a study of an altermagnet's splitting in HSE06 (with r²SCAN's k-mesh correction) predicts that CsCuFe2S4 [Cm] has an average altermagnetic spin splitting (HSE06) of 0.110 eV.

r2SCAN predicts that Pd2RaAs2 [No. 139] has a computed bandgap of 0.00 eV.

r2SCAN gives ZnCu2SiTe4 [No. 112] a magnetic moment per atom of 0.00 μ_B/atom.

r²SCAN+rVV10 predicts that RuP4 (ruthenium tetraphosphide) [No. 20] has an enthalpy of formation of -0.50 eV per atom.

r²SCAN+U gives CoPt2O6 [P42/mnm] a B_0 of 244 GPa.

In the lab, PdSe2 (Pbca) shows a volume of 21.20 Å³/atom (diffraction). r²SCAN+rVV10 gives 1T-palladium diselenide a V/N of 19.9 Å^3/atom.

HSE06 gives AlBiCaO4 [No. 107] a computed minimum direct band gap of 3.43 eV.

r2SCAN predicts that MoNbB2 [No. 38] has a V/N of 10.8 Å^3/atom.

r²SCAN+U predicts that MoTiAc2O6 [No. 14] has a computed minimum direct band gap of 1.35 eV.

HSE06 predicts that Er2O2CN2 [No. 164] (remark: 4f levels left out) has a computed bandgap of 5.31 eV.

r2SCAN predicts that Fe3MnN4 [No. 156] has a computed bandgap of 0.00 eV.

r²SCAN+U predicts that Cr2YLuO8 [No. 119] (remark: the magnetic order is undecided) has a magnetic moment per atom of 0.17 μ_B/atom.